Calculated properties

Co2MgO4 (space group #59) was studied in r²SCAN+rVV10, where its cell volume per atom equals 9.4 Å³/atom.
As measured, Li2MgTl (Fm-3m) has a volume of 19.68 Å³/atom (diffraction). Within SCAN, Li2MgTl (space group Fm-3m) is found to have a cell volume per atom of 18.0 Å³/atom.
WHfO5 (space group #107) was studied in PET-OMat-S (machine-learned potential), where its cell volume per atom equals 19.8 Å³/atom.
Nb2W3 (space group Fmmm) was studied in PBE, where its cell volume per atom equals 16.8 Å³/atom.
Within PET-MAD-S 1.6 (machine-learned potential), Sn3Ge4SeTe6 (space group #8) (-1% biaxial strain in the (001) plane) is found to have a cell volume per atom of 29.3 Å³/atom.
Within PBEsol, Ag3Li3I5Br (space group #156) is found to have a cell volume per atom of 25.6 Å³/atom.
Li2Na2TeSe3 (space group #156) was studied in MACE-MPA-0+D3(BJ) (machine-learned potential), where its cell volume per atom equals 22.6 Å³/atom.
ScSbSTe2 (space group #160) was studied in PET-OMat-S+D3(BJ) (machine-learned potential), where its cell volume per atom equals 27.3 Å³/atom.
beta-Sn3N4 (space group #176) was studied in r2SCAN, where its cell volume per atom equals 16.7 Å³/atom.
Within PET-OMat-S (machine-learned potential), GaAlN2 (space group #156) is found to have a cell volume per atom of 11.2 Å³/atom.
Sn2Ge5Si (space group P3m1) was studied in PBEsol, where its cell volume per atom equals 25.3 Å³/atom.
Hf2PbBaO6 (space group #38) was studied in PBEsol, where its cell volume per atom equals 14.2 Å³/atom.
Within r2SCAN, AlInCu2O4 (space group #164) is found to have a cell volume per atom of 11.8 Å³/atom.
Hg3SSeTe (space group #44) was studied in PET-OMat-S (machine-learned potential), where its cell volume per atom equals 31.4 Å³/atom.
A15 Mo3Ge (space group Pm-3n) was studied in PBE, where its cell volume per atom equals 15.2 Å³/atom.
Within PET-OMat-S (machine-learned potential), FeCoGeSi (space group P21) is found to have a cell volume per atom of 11.7 Å³/atom.
Within PBEsol, NbP (space group #109) is found to have a cell volume per atom of 15.5 Å³/atom.
In experiments on Ge (P43212), the volume is 20.45 Å³/atom (diffraction). Within PET-MAD-S 1.6 (machine-learned potential), Ge-III is found to have a cell volume per atom of 20.8 Å³/atom.
SnSiO4 (space group #7) (+4.5% biaxial strain in the (001) plane) was studied in PBEsol, where its cell volume per atom equals 18.4 Å³/atom.
Ga2In2P3Sb (space group #38) was studied in MACE-MPA-0 (machine-learned potential), where its cell volume per atom equals 25.8 Å³/atom.
zinc-blende SiGe was studied in r2SCAN, where its cell volume per atom equals 21.4 Å³/atom.
When unstrained Bi2Cs3 (C2/c) is measured, the volume is 50.91 Å³/atom (293 K, diffraction). Within PBEsol, Bi2Cs3 (space group #15) (-0.5% uniaxial strain along [100]) is found to have a cell volume per atom of 49.5 Å³/atom.
ZnFeC2O6 (space group #2) was studied in PBE+U, where its cell volume per atom equals 10.0 Å³/atom.
ReSnSe2Te2 (space group #6) was studied in rev-vdW-DF2, where its cell volume per atom equals 25.5 Å³/atom.
Ni3ZnO4 (space group Pm-3n) was studied in r2SCAN, where its cell volume per atom equals 9.2 Å³/atom.
WMoTe4 (space group P-3m1) (-1% uniaxial strain along [0001]) was studied in rev-vdW-DF2, where its cell volume per atom equals 25.2 Å³/atom.
Within AM05, ThCr2Si2-type Co2LaP2 (space group #139) (spins ferromagnetic) is found to have a cell volume per atom of 15.3 Å³/atom.
ZnCdSe2 (space group #115) was studied in PET-MAD-S 1.6 (machine-learned potential), where its cell volume per atom equals 25.6 Å³/atom.
Measurements on Ag (Fm-3m) at ambient pressure find a volume of 17.05 Å³/atom (293 K, diffraction). Ag (at 9 GPa) was studied in rSCAN, where its cell volume per atom equals 16.1 Å³/atom.
MoTaN2 (space group #166) was studied in SevenNet-0 (machine-learned potential) (remark: doubtful: it relaxed to a cell whose proportions differ from the given one's by over 8%), where its cell volume per atom equals 10.2 Å³/atom.
Experiment gives TiS2 (C2/m) at ambient pressure a volume of 39.12 Å³/atom (diffraction). cubic TiS2 (space group Fd-3m) (at 2 GPa) was studied in PET-OMAD-S (machine-learned potential), where its cell volume per atom equals 17.8 Å³/atom.
Within PBEsol, PbZnSe2 (space group R3m) (at 4.5 GPa) is found to have a cell volume per atom of 26.4 Å³/atom.